Calculated properties

We ran r²SCAN on KIO$_{3}$ [R3c, no. 161] and found that its volume is 17.8 Å³ per atom. As measured, KIO3 (P1) has a volume of 17.76 Å³/atom (diffraction). When AlN [P6$_{3}$/mmc, no. 194] (gap: G0W0) is calculated with the Bethe-Salpeter equation (on r²SCAN's bands), the binding energy of the lowest singlet exciton by the Bethe-Salpeter equation is 0.183 eV and the height of the first bright exciton above the lowest singlet is 0.000 meV. When AlN (wurtzite, P63mc) is measured, the exciton binding energy is 57 meV. We ran r²SCAN on Zn$_{8}$BN [P3m1, no. 156] and found that its least plasma energy over polarisations is 0.78 eV, its share of sunlight that a flat surface absorbs is 29 %, its plasmonic quality −ε1/ε2 at 532 nm is 0.06, its reflectance at 532 nm is 68 %, its transmittance of daylight through a film 10 nm thick is 9 % and its contrast of the reflectance between polarisations at 532 nm is 5 points. We ran r²SCAN+rVV10 on RbAu$_{2}$NbS$_{4}$ [I222, no. 23] and found that its computed band gap is 1.05 eV.